Simulation summary

At the HSE06 level, orthorhombic Hf3B4 (space group No. 71) shows an E_f of -0.91 eV per atom.
At the vdW-DF3-opt1 level, rhombohedral CrZr4 (space group No. 166) shows a DOS near EF (about ±0.2 eV) of 1.104 states/eV per atom.
At the vdW-DF3-opt2 level, monoclinic Nb7Ta2 (space group No. 12) (biaxially strained by -1% in the (100) plane) shows a DOS near EF (about ±0.2 eV) of 1.495 states/eV per atom.
At the GGA-PBEsol level, CsCdBi (space group P4/nmm) (+3.6% shear strain between [100] and [001]) shows a lowest optical phonon frequency at Γ (imaginary shown as negative) of 23.71 cm-1.
At the r2SCAN+D4 level, monoclinic PSe2 (space group No. 5) shows a V/N of 26.7 Å^3/atom.
At the LDA level, tetragonal VTiAs (space group No. 129) shows a DOS near EF (about ±0.2 eV) of 0.647 states/eV per atom.
At the r²SCAN level, rhombohedral Zn2HgMg2Te5 (space group No. 160) shows an average electron effective mass of 0.11 mₑ.
According to LDA, tetragonal Au4VNb3 (space group No. 139) (remark: doubtful: it includes the strain energy of another functional's geometry) has an energy relative to the composition-weighted average of NbAu and VAu in their P4/mmm forms of 26.45 meV/atom.
As measured, unstrained GaTe (layered, C2/m) has a band gap of 1.8 eV (0 K). At the v2-sregTM level, rock-salt GaTe (space group No. 225) (sheared by +6.75% between the [001] and [110] axes) shows a theoretical Eg of 0.00 eV.
According to GGA-PBEsol, hexagonal HfNbCSn (space group No. 186) has an elastic modulus C33 of 281.2 GPa, an elastic modulus C44 of 111.2 GPa, an isotropic Poisson ratio (VRH) of 0.292, an isotropic aggregate VP of 5.111 km/s, an isotropic aggregate VS of 2.771 km/s and a Debye temperature from elastic constants of 364.4 K.
According to r2SCAN+SOC, AuCu3Zn4 (space group P4/mmm) has a theoretical Eg of 0.00 eV.
According to HSE06, orthorhombic AlZr5 (space group No. 65) has a lowest optical phonon frequency at Γ (imaginary shown as negative) of 105.7 cm-1.
According to PET-OMat-S (machine-learned potential), tetragonal Sn2GaAgBa (space group No. 107) has an arithmetic mean of the Voigt and Reuss shear moduli of 20.48 GPa, a Hill-averaged Young's modulus of 53.43 GPa, an elastic modulus C11 of 60.03 GPa, an elastic modulus C12 of 36.61 GPa, an elastic modulus C13 of 36.34 GPa and an elastic modulus C33 of 73.02 GPa.
According to r²SCAN, tetragonal Co2YSiP (space group No. 107) has a DOS near EF (about ±0.2 eV) of 0.419 states/eV per atom, a spin polarization near the Fermi level of 16.31 % and a largest on-site spin moment of 0.730 μ_B.
At the r²SCAN level, tetragonal CuNi2Zr (space group No. 119) shows an ab-plane electron-phonon resistivity at 300 K of 7.012 μΩ·cm, an e-ph resistivity at 300 K (I ∥ c) of 19.36 μΩ·cm, an electron-phonon mass enhancement parameter λ of 0.147 and an electron MFP at 300 K of 18.20 nm.
At the HSE06 level, tetragonal In2ZnHf (space group No. 123) (remark: doubtful) shows a ⟨vF⟩ of 8.320 10⁵ m/s.
According to GGA-PBEsol, orthorhombic AlCu4 (space group No. 65) has a DOS near EF (about ±0.2 eV) of 0.319 states/eV per atom, a Drude ħω_p (rms average over x, y and z) of 7.708 eV and a direction-averaged ρλ of 8.204 10⁻¹⁶ Ω m².
At the RPA@r2SCAN level, rhombohedral NiCuSi4 (space group No. 166) shows an E_f of 0.06 eV per atom.
According to SevenNet-l3i5 (machine-learned potential), monoclinic AuAg2RbS2 (space group No. 12) has a V/N of 32.5 Å^3/atom.
At the r2SCAN+SOC level, rhombohedral Mo6Ta (space group No. 166) shows a V/N of 15.9 Å^3/atom.
According to GGA-PBEsol, Ti3Mo3C4N2 (space group P4mm) (remark: without LO-TO splitting) has a top zone-centre optical mode of 690 cm-1.
In the lab, Ga3P2Sb (alloy, F-43m) shows a highest zone-centre phonon of 335 cm⁻¹ (film, Raman scattering). According to GGA-PBEsol, Ga3P2Sb (space group P-4m2) (remark: without LO-TO splitting) has a top zone-centre optical mode of 355 cm-1.
At the r²SCAN level, rhombohedral AuMnF6 (space group No. 148) shows an E_f of -1.97 eV per atom.
At the PBEsol+D3 level, Zn2SeS (space group Cm) shows a V/N of 20.6 Å^3/atom.
At the PET-OMat-S (machine-learned potential) level, SnGe2Si5 (space group Pmm2) (-1.2% biaxial strain in the (100) plane) shows an elastic strain energy of 3.418 meV/atom and an average in-plane stress (tensile positive) of -1.956 GPa.
At the HSE06 level, cubic ZnIrNbMg (space group No. 216) shows a K0 of 171 GPa.
At the PET-MAD-S 1.6 (machine-learned potential) level, GaAlO2 (space group R-3m) (-2.4% uniaxial strain along [1-100]) shows a V/N of 10.1 Å^3/atom.
According to HSE06, Pt2Si (space group I4/mmm) has a theoretical Eg of 0.00 eV.
At the GGA-PBEsol level, SiGeC3 (space group Cm) shows a V/N of 10.2 Å^3/atom.
According to SevenNet-l3i5 (machine-learned potential), AuSbF6 (space group R-3) (remark: without LO-TO splitting) has a top zone-centre optical mode of 565 cm-1.
At the r²SCAN level, cubic Cu2ScMg (space group No. 225) (biaxially strained by -2% in the (111) plane) shows a DOS near EF (about ±0.2 eV) of 0.617 states/eV per atom, a ⟨vF⟩ of 5.345 10⁵ m/s, an elastic strain energy of 7.743 meV/atom and an average in-plane stress (tensile positive) of -3.920 GPa.
At the GGA-PBEsol level, tetragonal Zn2AgZr3 (space group No. 99) shows an ab-plane ρ × λ of 14.69 10⁻¹⁶ Ω m², an out-of-plane (c-axis) ρλ product of 29.79 10⁻¹⁶ Ω m², an isotropic Poisson ratio (VRH) of 0.351, an isotropic aggregate VP of 4.461 km/s, an isotropic aggregate VS of 2.139 km/s and a Debye temperature from elastic constants of 271.0 K.